compound & symmetry & case & lab value & theory & remark & result \\
\hline
TaPt & Pm-3m & - & - & PBEsol & - & density of states within about 0.2 eV of the Fermi level 1.347 states/eV per atom; mean Fermi velocity 4.566 10⁵ m/s \\
S3Sb2 & P2_1/m & - & S3Sb2 (stibnite, Pnma): density 4.63 g/cm³ (calculated from X-ray cell) & r²SCAN+D3(BJ) & - & lattice constant a 7.868 Å; lattice constant b 3.821 Å; lattice constant c 8.341 Å; density 4.509 g/cm³; mean distance to the nearest neighbour 2.534 Å; β of the conventional cell 93.85 ° \\
Mg2Sb2Zn & Ibam & - & - & r²SCAN & - & formation energy -0.29 eV/atom \\
AsKSn & P6_3mc & -1% biaxial strain in the (10-10) plane & - & PBEsol & - & hole mass (harmonic mean over directions) 0.303 m_e; energy relative to the unstrained cell 1.099 meV/atom; mean in-plane stress, positive in tension -0.557 GPa \\
Bi4LiO14Sb3 & C2/c & - & - & CAM-B3LYP & - & computed smallest direct gap 6.697 eV \\
AlCTi2 MAX phase & - & +4.5% biaxial strain in the (10-10) plane & - & optPBE-vdW & - & volume 15.1 Å³/atom \\
MoSi3C4 & Pmm2 & Pm order & - & HSE06 & - & density of states within about 0.4 eV of the Fermi level 0.162 states/eV per atom \\
Ir4MgTi3 & R-3m & - & - & SevenNet-0 (machine-learned potential) & - & volume 15.4 Å³/atom \\
AuTi4Zn3 & P4/mmm & - & - & SevenNet-l3i5 (machine-learned potential) & - & formation energy -0.28 eV/atom \\
MnPt10 & C2/m & - & - & PBEsol & - & density of states within about 0.4 eV of the Fermi level 1.217 states/eV per atom; spin polarisation near the Fermi level 14.16 %; largest spin moment on one atom 3.590 μB \\
AuCaCd3 & I4mm & - & - & SOGGA & - & formation energy -0.30 eV/atom \\
Cs2InH5 & P4/mmm & +1% uniaxial strain along [110] & - & MACE-MPA-0 (machine-learned potential) & - & volume 22.4 Å³/atom \\
CaPRh & P4_2/mmc & - & - & PBEsol & - & formation energy -0.48 eV/atom \\
CMgN2 & R-3m & -1.5% biaxial strain in the (11-20) plane & - & r²SCAN & - & computed band gap 4.34 eV \\
AgNa2O2Rb & I4/mmm & - & - & r²SCANh & - & volume 17.9 Å³/atom \\
CaC2 & P-1 & - & - & GW (G0W0 from PBE) & - & computed band gap 3.17 eV \\
In3Sc5 & I4/mmm & - & - & r²SCAN & - & density of states within about 0.2 eV of the Fermi level 1.116 states/eV per atom \\
Co2Ni3Pt5 & C2/m & -0.8% biaxial strain in the (001) plane & - & EAM (force field) & - & volume 12.6 Å³/atom \\
C14H14I2N2OZn & P-1 & - & - & SevenNet-0 (machine-learned potential) & doubtful: it includes the strain energy of another functional's geometry & formation energy -0.22 eV/atom \\
infinite-layer CuO2Sr & P4/mmm & at 8 GPa & - & PBEsol & - & density of states within about 0.2 eV of the Fermi level 0.172 states/eV per atom; mean Fermi velocity 6.879 10⁵ m/s \\
Nb2PdSe6 & C2/m & - & - & LDA & - & density of states within about 0.2 eV of the Fermi level 0.205 states/eV per atom \\
Mg2Se2TeZn & I-4m2 & +2.25% shear strain between [100] and [001] & - & HSE06 & - & computed smallest direct gap 2.581 eV; energy relative to the unstrained cell 0.980 meV/atom; shear stress 0.514 GPa \\
WPd7 & I4/mmm & - & - & LAK & - & computed band gap 0.00 eV \\
La4In5O13 & Pbam & - & - & PBEsol & - & bulk modulus 144 GPa \\
C12H12S4 & P2_1/c & at 1 GPa & C12H12S4 (P21/c) at ambient pressure: volume 10.66 Å³/atom (296 K, diffraction) & PET-MAD-S 1.6+D3(BJ) (machine-learned potential) & - & volume 9.5 Å³/atom \\
InO3Si & P-31m & -3% uniaxial strain along [1-100], other dimensions held & - & TPSSh & - & computed smallest direct gap 3.468 eV \\
As2Y3 & R-3m & - & - & PBEsol & - & volume 26.9 Å³/atom \\
AuCuIn3 & P2/m & - & - & PBEsol & - & volume 20.8 Å³/atom \\
Al2In2STe3 & P3m1 & - & - & HLE17 & - & hole mass (harmonic mean over directions) 0.402 m_e \\
chalcopyrite AgInS2 & I-42d & +2.25% biaxial strain in the (001) plane & unstrained AgInS2 (chalcopyrite, I-42d): band gap 1.9 eV & PBE0-1/3 & - & computed band gap 2.77 eV \\
Rb2K2MgP2 & R-3m & - & - & PET-OMat-S (machine-learned potential) & - & lowest optical phonon at the zone centre (negative if imaginary) 50.73 cm⁻¹ \\
O8Ta3V & I-42m & - & - & r²SCAN & - & formation energy -2.74 eV/atom \\